| Compound | Symmetry | Case | Method | Average volume per atom [Å³ per atom] | experimental value |
|---|---|---|---|---|---|
| CO2 | P42/mnm | - | rev-vdW-DF2 | 14.2 | CO2 (Pa-3): volume = 14.82 Å³/atom (150 K, diffraction) |
| GdSH | P4/nmm | at 6 GPa | r2SCAN meta-GGA | 14.9 | - |
| AlGa5N2As4 | Cm | - | r2SCAN meta-GGA | 18.4 | - |
| VNbHf2O8F2 | Cm | under an applied pressure of 4 GPa | DFT (PBEsol) | 13.4 | - |
| GaFeSc2C | P4/mmm | - | PET-OMat-S (machine-learned potential) | 15.1 | - |
| Zn4Hg3CdSe8 | P3m1 | - | r2SCAN meta-GGA | 25.9 | - |
| CdCa | Pnma | - | HISS | 31.0 | - |
| Al4NiRu3 | Cmmm | -0.8% [001] uniaxial strain | r2SCAN meta-GGA | 12.9 | - |
| C7H5Br2NO2 | P-1 | at 4.5 GPa | MACE-MPA-0+D3(BJ) (machine-learned potential) | 10.6 | C7H5Br2NO2 (P-1) at ambient pressure: volume = 12.35 Å³/atom (293 K, diffraction) |
| PtRuTa2 | Cmmm | +1.6% [001] uniaxial strain | DFT (PBEsol) | 15.8 | - |
| Ce2S2Te | I4/mmm | - | PET-OMat-S (machine-learned potential) | 28.7 | - |
| Au | R-3m | - | PET-OMat-S (machine-learned potential) | 18.0 | Au (Fm-3m): volume = 16.88 Å³/atom (293 K, diffraction) |